DFT results

r2SCAN+rVV10 gives ZrSeTe in C2/m, monoclinic (uniaxially strained by +1.6% along [100], zero transverse strain) (remark: without LO-TO splitting) an ω$_{max}$(Γ) of 236 cm⁻¹.
DFT-PBEsol predicts that IrCo$_3$Nb$_4$ in I4/mmm, tetragonal (uniaxially strained by -4.5% along [110], zero transverse strain) (remark: without LO-TO splitting) has an ω$_{max}$(Γ) of 307 cm⁻¹.
DFT-r2SCAN predicts that GaCo$_2$Ta in Fm-3m, cubic (-3.6% biaxial strain in (001), no Poisson relaxation) (remark: without LO-TO splitting) has an ω$_{max}$(Γ) of 271 cm⁻¹.
DFT-HSE06 gives ScSbNi2O6 in R3 (-1.5% biaxial strain in the (11-20) plane) (remark: not the ground state; without LO-TO splitting) an ω$_{max}$(Γ) of 742 cm⁻¹. Experimentally, unstrained ScSbNi2O6 (R3) has a highest zone-centre phonon of 723 cm⁻¹ (polycrystal, unpolarised Raman).
DFT-PBEsol gives Ga$_3$InN$_3$As in Cm, monoclinic (remark: without LO-TO splitting) an ω$_{max}$(Γ) of 547 cm⁻¹.
DFT-PBEsol predicts that Ca2ZrFeO6 in Fm-3m (remark: doubtful; without LO-TO splitting) has an ω$_{max}$(Γ) of 867 cm⁻¹.
DFT-PBEsol predicts that Pd4InGaAl4 in C2/m (-2% uniaxial strain along [001]) (remark: without LO-TO splitting) has an ω$_{max}$(Γ) of 336 cm⁻¹.
PET-OMat-S (machine-learned potential) gives AlMgTlCl$_6$ in P312, trigonal (remark: without LO-TO splitting) an ω$_{max}$(Γ) of 364 cm⁻¹.
DFT-r2SCAN gives Pd$_2$ScZn$_2$ in C2/m, monoclinic (constrained to the Mg$_2$ScPd$_2$ lattice) (remark: without LO-TO splitting) an ω$_{max}$(Γ) of 183 cm⁻¹.
PET-OMat-S (machine-learned potential) gives Sn4Pb2SeTe5 in P3m1 (remark: without LO-TO splitting) an ω$_{max}$(Γ) of 138 cm⁻¹.
MACE-MPA-0 (machine-learned potential) gives alpha-V2O5 in Pmmn (+1.5% uniaxial strain along [010]) (remark: doubtful: it relaxed to a cell whose proportions differ from the given one's by over 8%; without LO-TO splitting) an ω$_{max}$(Γ) of 1016 cm⁻¹. As measured, unstrained V2O5 (Pmmn) has a highest zone-centre phonon of 992 cm⁻¹ (Raman spectroscopy).
DFT-PBEsol predicts that In2GaAlP4 in R3m (remark: without LO-TO splitting) has an ω$_{max}$(Γ) of 437 cm⁻¹.
DFT-PBEsol gives NbW5Mo2 in I4/mmm (remark: without LO-TO splitting) an ω$_{max}$(Γ) of 279 cm⁻¹.
DFT-r2SCAN gives ordered Ga$_{0.8}$Al$_{0.2}$As in I-4, tetragonal (remark: without LO-TO splitting) an ω$_{max}$(Γ) of 351 cm⁻¹.
PET-OMat-S (machine-learned potential) gives GaB$_4$P$_4$Sb in I-4, tetragonal (remark: without LO-TO splitting) an ω$_{max}$(Γ) of 716 cm⁻¹.
DFT-PBEsol gives MoW$_3$NbC$_5$ in P3m1, trigonal (remark: without LO-TO splitting) an ω$_{max}$(Γ) of 738 cm⁻¹.